Calculated properties

We ran SevenNet-0 (machine-learned potential) on cubic AgMn (Pm3̄m, no. 221) (lattice fixed to that of CdAg) and found that its bulk modulus is 30 GPa.
We ran SevenNet-0 (machine-learned potential) on hexagonal close-packed Pd and found that its bulk modulus is 163 GPa. Experimentally, Pd (fcc, Fm-3m) has a bulk modulus of 180 GPa.
We ran PBE on trigonal GeMgN₂ (P3m1, no. 156) (lattice fixed to that of MgSiN₂) and found that its bulk modulus is 202 GPa.
When Al3P2Sb (P3m1) is calculated with PBE, the bulk modulus is 67 GPa.
When monoclinic AuPd₃Sn₄ (C2/m, no. 12) is calculated with PET-OMat-S (machine-learned potential), the bulk modulus is 88 GPa.
We ran MACE-MPA-0 (machine-learned potential) on Zn2SSe (P-4m2) and found that its bulk modulus is 63 GPa.
We ran PBEsol+D3(BJ) on bcc Li and found that its bulk modulus is 16 GPa. As measured, Li (Im-3m) has a bulk modulus of 11.6 GPa (experimental value quoted from Kittel's table).
We ran SevenNet-l3i5 (machine-learned potential) on rhombohedral AlGaS₃ (R3̄, no. 148) and found that its bulk modulus is 90 GPa.
We ran PET-OMat-S (machine-learned potential) on tetragonal Pb₄Se₅Zn (I4/mmm, no. 139) and found that its bulk modulus is 26 GPa.
When CoCu (R-3m) is calculated with EAM (force field), the bulk modulus is 140 GPa.
We ran SevenNet-0 (machine-learned potential) on trigonal BiBrCd₂ (P3m1, no. 156) and found that its bulk modulus is 34 GPa.
We ran LDA on BN (P-6m2) and found that its bulk modulus is 150 GPa. As measured, BN (cubic, F-43m) has a bulk modulus of 400 GPa.
We ran PET-OMat-S (machine-learned potential) on cubic MoTe₂ (Pa3̄, no. 205) and found that its bulk modulus is 74 GPa. In experiments on MoTe2 (P63/mmc), the bulk modulus is 39.4 GPa (by x-ray diffraction under pressure, on a powder).
We ran r2SCAN+D3(BJ) on rock-salt SrS (Fm-3m) and found that its bulk modulus is 54 GPa. In the lab, it shows a bulk modulus of 58 GPa.
When cubic perovskite CsCaBr3 (Pm-3m) is calculated with PBEsol, the bulk modulus is 22 GPa.
When Ni is calculated with PBE, the bulk modulus is 197 GPa. When it is measured, the bulk modulus is 186 GPa (fcc).
We ran PET-OMat-S (machine-learned potential) on orthorhombic Al₉TaTiW (Fmm2, no. 42) and found that its bulk modulus is 126 GPa.
When 3R-CuInO₂ is calculated with PBEsol, the bulk modulus is 135 GPa.
When Fe2PtNi (Pmm2) is calculated with PET-OMat-S (machine-learned potential), the bulk modulus is 159 GPa.
When trigonal Al₃GaIn₂P₆ (P3m1, no. 156) is calculated with PET-OMat-S (machine-learned potential), the bulk modulus is 72 GPa.
We ran SevenNet-0 (machine-learned potential) on tetragonal CN₂SeSr₆ (P4/mmm, no. 123) and found that its bulk modulus is 43 GPa.
When monoclinic Al₄N₅Y (C2/m, no. 12) is calculated with MACE-MPA-0 (machine-learned potential), the bulk modulus is 158 GPa.
When cubic AlIr (Pm3̄m, no. 221) (lattice fixed to that of NiAl) is calculated with PBEsol, the bulk modulus is 436 GPa.
When hexagonal CrN (P6̄m2, no. 187) is calculated with PBE, the bulk modulus is 355 GPa. In the lab, CrN (Pnma) shows a bulk modulus of 262 GPa (powder, 295 K, synchrotron XRD in a diamond-anvil cell).